Computed values

Crystal & Symmetry & Case & Theory & Remark & Result & expt. \\
\hline
Cu & - & +1.8% shear strain between [001] and [110] & DFT (PBEsol) & - & dimensionless electron–phonon coupling λ$_{el}$-ph 0.120; mean free path of electrons at 300 K 40.87 nm & unstrained Cu (Fm-3m): electron–phonon coupling constant 0.08 (femtosecond pump-probe reflectivity) \\
LaIrAs & I4$_1$md, tetragonal & +2% biaxial strain in the (100) plane, other dimensions held & PET-MAD-S 1.6 (machine-learned potential) & without LO-TO splitting & top zone-centre optical mode 212 cm^-1 & - \\
SrAgSb & P6$_3$/mmc, hexagonal & - & r2SCAN meta-GGA & - & mean atomic volume 28.6 Å³ per atom & volume 27.93 Å³/atom (diffraction) \\
Ag$_2$Cu$_2$TiSe$_4$ & I$\bar{4}$2m, tetragonal & - & DFT (PBEsol) & - & bulk elastic modulus 62 GPa & - \\
Pb$_5$SnSe$_6$ & P$\bar{3}$m1, trigonal & - & r2SCAN+rVV10 & doubtful: it includes the strain energy of another functional's geometry & enthalpy of formation -0.65 eV/atom & - \\
VMnGa & I4mm, tetragonal & - & MACE-MPA-0 (machine-learned potential) & - & mean atomic volume 13.0 Å³ per atom & - \\
ScAl2Si & I4/mmm & - & DFT (PBEsol) & - & intrinsic resistivity at 300 K 9.7 micro-ohm cm & - \\
HfSnO4 & C2/c & -0.75% biaxial strain in the (100) plane & r2SCAN meta-GGA & - & frequency of the lowest Γ-point optical mode (negative values denote imaginary frequencies) 118.6 cm^-1; mean high-frequency relative permittivity 4.523; long-wavelength refractive index n$_∞$ averaged over polarisation directions 2.127 & - \\
BaPdCdGa & R3m, rhombohedral & - & DFT-LDA & doubtful: it includes the strain energy of another functional's geometry & enthalpy of formation -0.46 eV/atom & - \\
Cs$_2$NaInCl$_4$ & P2/m, monoclinic & - & r2SCAN meta-GGA & - & hole effective mass m$_h$* harmonically averaged over directions 1.334 m0 & - \\
CH$_3$Cl & Cmc2$_1$, orthorhombic & at 3 GPa & HSE06+D3 & - & computed minimum direct band gap 7.512 eV & - \\
CdPtAl5 & P4/mmm & - & MACE-MPA-0 (machine-learned potential) & - & c$_{11}$ 138.1 GPa; c$_{12}$ 55.34 GPa; c$_{13}$ 67.63 GPa; c$_{33}$ 123.0 GPa; c$_{44}$ -1.98 GPa & - \\
Y$_2$CuAu & Fm$\bar{3}$m, cubic & - & DFT (PBEsol) & - & mean atomic volume 21.4 Å³ per atom & - \\
Ga5NAs4 & Imm2 & - & DFT (PBEsol) & - & electronic DOS in a window of about ±0.2 eV centered on the Fermi energy 0.026 states/eV per atom; G$_{VRH}$ 46.30 GPa; VRH-averaged elastic modulus E 116.1 GPa; Poisson's ratio (Voigt–Reuss–Hill average) 0.254; empirically estimated Vickers hardness 6.991 GPa; isotropic aggregate V$_P$ 5.045 km/s & - \\
Ba$_2$SrH$_3$O$_3$Br$_3$ & R3, rhombohedral & +2% uniaxial strain along [11-20], other dimensions held & SevenNet-l3i5 (machine-learned potential) & - & total energy per atom referenced to zero strain 1.540 meV per atom; uniaxial normal stress (compression negative) 1.097 GPa & - \\
Zn$_3$WN$_4$ & I$\bar{4}$2m, tetragonal & -1% biaxial strain in the (100) plane & HSE06 hybrid DFT & - & computed energy gap 3.25 eV & unstrained Zn3WN4 (Pmn21): band gap 4.0 eV (powder, diffuse reflectance) \\